Simulation summary

Calculations on a two-dimensional crystal of Au2BrI with HISS yield a computed widest gap near the Fermi level of 3.274 eV and a computed gap between filled and empty levels of 3.274 eV.

With r2SCAN+SOC, we obtain for a neutral Ge vacancy (site 1 of 2) in Ge2Si3C3 in Pm (32-atom cell) a density of states within about 0.4 eV of the Fermi level of 0.133 states/eV per atom.

Calculations on As4CaCu8 in I4/m with hybrid DFT (HSE06) yield a density of states within about 0.4 eV of the Fermi level of 0.226 states/eV per atom.

Calculations on the (100) AgAuSc surface in P4/nmm (film thickness 8.8 Å) with optB88-vdW (remark: doubtful: it includes the strain energy of another functional's geometry) yield a surface energy of 1.69 J/m2.

Calculations on Mg3Sc3Y in P6_3/m with DFT (r2SCAN) yield an energy of formation of 0.00 eV/atom.

With r2SCAN+rVV10, we obtain for a sheet of Bi2SSe2 in R3m (3 layers) a mean electron mass of 0.14 m_e.

Calculations on a neutral H interstitial defect in Ag10BaZn2 in P-1 (26-atom host supercell) with DFT (r2SCAN) yield a density of states within about 0.4 eV of the Fermi level of 0.291 states/eV per atom.

Calculations on the (11-20) GaNiV surface in P-6m2 (film thickness 4.1 Å) with HSE03 yield a computed band gap of 0.00 eV.

Calculations on a Mn-on-Au substitution in L12 AuCu3 in Pm-3m (1 of 8 replaced) with hybrid DFT (HSE06) yield a density of states within about 0.4 eV of the Fermi level of 0.235 states/eV per atom, a spin polarisation near the Fermi level of -0.44 %, a net spin moment of the cell of 4.364 μB and a largest spin moment on one atom of 4.406 μB.

With hybrid DFT (HSE06), we obtain for the (100) Al2V5 surface in C2/m (film thickness 9.1 Å) a density of states within about 0.2 eV of the Fermi level of 0.556 states/eV per atom.

Calculations on a (100) film of SrPd2Sb2 (about 14 Å thick) with HISS yield a work function of 4.26 eV.

With rVV10, we obtain for Cl8HfZr3 in Cm an energy of formation of -1.82 eV/atom.

Calculations on the (11-20) Cd3S2Te surface in P3m1 (film thickness 8.5 Å) with DFT (PBEsol) yield an ionization energy of 5.60 eV.

Calculations on the (100) Br5ClCs2Ir surface in I4mm (film thickness 7.4 Å) with DFT (LDA) yield a work function of 5.97 eV.

With DFT (r2SCAN), we obtain for YTaAl in P4/nmm a density of states within about 0.2 eV of the Fermi level of 0.623 states/eV per atom.

With DFT (r2SCAN), we obtain for Pd substituting for Pt in Sr6PtNi in P-31c (1 in 4) a substitution energy of 0.84 eV.

Calculations on CaLaCo4P4 in P4/mmm with HSEsol yield a net moment of 0.35 μB/atom.

With DFT (PBEsol), we obtain for AuHfZr2 in P4/mmm a density of states within about 0.4 eV of the Fermi level of 0.820 states/eV per atom.

With DFT (r2SCAN), we obtain for AgIn7 in P-6m2 a volume of 25.1 Å³/atom.

With hybrid DFT (HSE06), we obtain for a vanadium-on-Zr substitution in La2O6SrZr in R3 (1 of 4 replaced) a substitution energy of 3.44 eV.

With DFT (PBEsol), we obtain for the (001) BaSe2Te surface in C2/c (film thickness 7.2 Å) an ionization energy of 4.62 eV.

With hybrid DFT (HSE06), we obtain for the (11-20) PoSc surface in P6_3/mmc (film thickness 6.0 Å) (remark: doubtful: this k-mesh is coarse for a metal) a work function of 3.25 eV.

Calculations on a Re-on-Mo substitution in MoTa7 in P4/mmm (1 of 4 replaced) with PET-OMat-S (machine-learned potential) yield a substitution energy of -0.64 eV.

Calculations on a Li-on-Ga substitution (site 2 of 3) in Ba2Ga4PdPt3 in C222 (1 of 12 replaced) with hybrid DFT (HSE06) yield a substitution energy of 0.41 eV.

Experimentally, RuTa (P4/mmm) has a volume of 15.96 Å³/atom (diffraction). With DFT (PBEsol), we obtain for RuTa in P4/mmm a volume of 15.5 Å³/atom.

Calculations on Cu2Ni7 in P-31m with SevenNet-l3i5 (machine-learned potential) yield a bulk modulus of 194 GPa.

With DFT (PBEsol), we obtain for Li substituting for Cu in chalcopyrite CuAlS2 in I-42d (1 in 10) a substitution energy of -1.74 eV.

With hybrid DFT (HSE06), we obtain for In2Te in Cmcm a computed band gap of 0.00 eV.

Calculations on neutral antisite Sc on the Al sublattice in AlGa2N4Sc in P-4m2 (32-atom host supercell) with DD-RSH-CAM yield a computed widest gap near the Fermi level of 4.041 eV and a computed gap between filled and empty levels of 4.041 eV.

With DFT (PBEsol), we obtain for Co7IrNi2 in C2/m a lowest optical phonon at the zone centre (negative if imaginary) of 107.7 cm⁻¹.

Calculations on a slab model of the (001) surface of Ga2NY4 (around 15 Å in thickness, indices relative to the ordered structure's axes) with WC yield a density of states within about 0.2 eV of the Fermi level of 0.507 states/eV per atom.

In the lab, undoped ZnSe (wurtzite, P63mc) shows a band gap of 2.8 eV (300 K, direct). With hybrid DFT (HSE06), we obtain for Pd substituting for Zn in wurtzite ZnSe in P63mc (1 in 18) (remark: doubtful: the run may have ended in a false, metastable or unconverged electronic or spin state) a computed widest gap near the Fermi level of 0.873 eV and a computed gap between filled and empty levels of 0.000 eV.